Simulation summary

r2SCAN+rVV10 run on LiAlSi2O6 (C2/c) finished: formation energy = -3.1 eV per atom [experimental value: formation enthalpy = -3046 kJ/mol (α-spodumene, 298 K)]
HSE06 hybrid DFT run on Sc5Sn3 (P63/mcm, hexagonal) finished: formation energy = -0.8 eV per atom
r2SCAN meta-GGA run on B2 TiCo (Pm-3m, cubic) finished: formation energy = -0.4 eV per atom [experimental value: formation enthalpy = -82.6 kJ/mol (298 K, direct synthesis calorimetry)]
PBE+D3 run on SrCu2O2 (I41/amd, tetragonal) finished: formation energy = -1.4 eV per atom
r2SCAN, corrected for spin-orbit coupling run on Tl6SeI4 (P4/mnc, tetragonal) finished: formation energy = -0.6 eV per atom [experimental value: formation enthalpy = -609.7 kJ/mol (298 K, EMF)]
r2SCAN+rVV10 run on CaMn2O4 (Pbcm, orthorhombic) finished: formation energy = -2.6 eV per atom
B3LYP run on rhombohedral Bi2Te3 (remark: it relaxed far from the starting structure) finished: formation energy = -0.2 eV per atom [experimental value: formation enthalpy = -77.4 kJ/mol, or -0.16 eV/atom (298 K)]
vdW-DF2 run on Sc3CrO6 (R-3) finished: formation energy = -3.5 eV per atom